DFT results

At the rVV10 level, GaScSeTe$_2$ (#166) shows an average DOS within approximately ±0.2 eV of the Fermi level of 0.503 states/eV per atom. According to r²SCAN+rVV10, GaB$_2$N$_2$As (#156) has a crystal density of 4.712 g/cm3, an average nearest-neighbor distance ⟨d$_{NN}$⟩ of 1.859 angstrom, a unit-cell parameter a of 2.646 angstrom, a cell parameter along the c axis of 22.59 angstrom and an As-site bond distance averaged over the first neighbor shell of 2.744 angstrom. According to hybrid DFT (HSE06), Sr$_2$AlVO$_6$ (#225) has an elastic Debye temperature θ$_D$ of 719.6 K. At the r²SCAN+rVV10 level, HfSn$_2$S$_6$ (#148) (at 1.5 GPa) shows a volume of 22.0 Å³/atom. At the DFT (PBEsol) level, CdB$_2$GeO$_6$ (#148) shows a computed minimum direct energy gap of 3.784 eV. At the DFT (LDA) level, Hf$_2$AgNi (#38) shows an average DOS within approximately ±0.2 eV of the Fermi level of 1.000 states/eV per atom and a mean magnitude of the group velocity on the Fermi surface of 2.480 10⁵ m/s. At the PET-OMat-S (machine-learned potential) level, HgZn$_2$S$_2$Te (#156) shows a lowest Γ-point phonon frequency excluding acoustic modes (imaginary reported as negative) of 31.93 cm-1, an average lattice thermal conductivity at 300 K of 2.054 W m-1 K-1, a 300 K lattice thermal conductivity (LTC) transverse to the c axis of 2.330 W m-1 K-1, a κ$_L$,c(300 K) of 1.502 W m-1 K-1 and a mean phonon thermal conductivity κ$_{ph}$ at 300 K, excluding phonon-isotope scattering of 2.074 W m-1 K-1. According to hybrid DFT (HSE06), Al$_2$Se$_3$ (aluminum selenide) (#9) (+2% biaxial strain parallel to (001), zero out-of-plane strain) has a computed minimum direct energy gap of 2.876 eV, a strain energy E$_s$ of 3.839 meV/atom and a mean in-plane normal stress in the tension-positive convention of 1.140 GPa. In the lab, unstrained Al2Se3 (α, monoclinic, Cc) shows a band gap of 3.1 eV. At the DFT (PBEsol) level, Ti3Ta2Zn (Cmmm) shows a volume of 16.3 Å³/atom. At the DFT (r2SCAN) level, NbWRuCu (#25) shows a volume of 14.7 Å³/atom. At the DFT (PBEsol) level, Cu2CdSiTeS3 (Cm) shows a compression modulus of 75 GPa. According to PET-OMat-S (machine-learned potential), ordered In$_{0.8}$Ga$_{0.2}$P$_{0.2}$As$_{0.8}$ (#44) (under uniaxial strain of -1.6% in the [010] direction) has a lowest Γ-point phonon frequency excluding acoustic modes (imaginary reported as negative) of 43.69 cm-1. According to r²SCAN+D3(BJ), Li2Ba2ZrS5 (C2/m) has a hole eff. mass (directional harmonic avg.) of 0.651 mₑ. At the hybrid DFT (HSE06) level, Cu$_2$InSb$_2$ (#164) shows a computed energy gap of 0.00 eV. At the DFT (r2SCAN) level, AsInO$_3$ (#33) (remark: without LO-TO splitting) shows a top zone-centre optical mode of 682 cm-1. At the r²SCAN+D3(BJ) level, SiO$_2$ (silica) (#20) (under uniaxial strain of +3% in the [001] direction) (remark: without LO-TO splitting) shows a top zone-centre optical mode of 1256 cm-1. Experimentally, unstrained SiO2 (P42/mnm) has a highest zone-centre phonon of 966.2 cm⁻¹ (Raman). According to DFT (LDA), Sc$_4$PtAg$_3$ (#123) has a volume of 18.0 Å³/atom. At the HISS level, In3Al2P3As2 (R3m) (remark: doubtful) shows an electron band mass of 0.34 mₑ. At the DFT (LDA) level, YPt$_2$Al$_3$ (#191) shows an enthalpy of formation of -1.02 eV per atom. At the DFT (r2SCAN) level, GeTiO4 (Pmmm) (on the lattice of GeSiO4) shows a computed energy gap of 2.26 eV. According to PET-OMat-S (machine-learned potential), In2Al2As3Sb (R3m) (+2% uniaxial strain along [1-100]) has a lowest Γ-point phonon frequency excluding acoustic modes (imaginary reported as negative) of 19.92 cm-1. According to HISS, AuCuF6 (R-3) has a volume of 15.3 Å³/atom. According to DFT (r2SCAN), Zn$_3$PbTe$_4$ (#215) (remark: doubtful: the gap is so narrow that the bands may be inverted) has an electron band mass of 0.16 mₑ. At the r²SCAN+SOC level, CaMn$_2$P$_2$ (#164) (under uniaxial strain of +0.75% in the [0001] direction) shows a net magnetization of 1.23 μB per atom.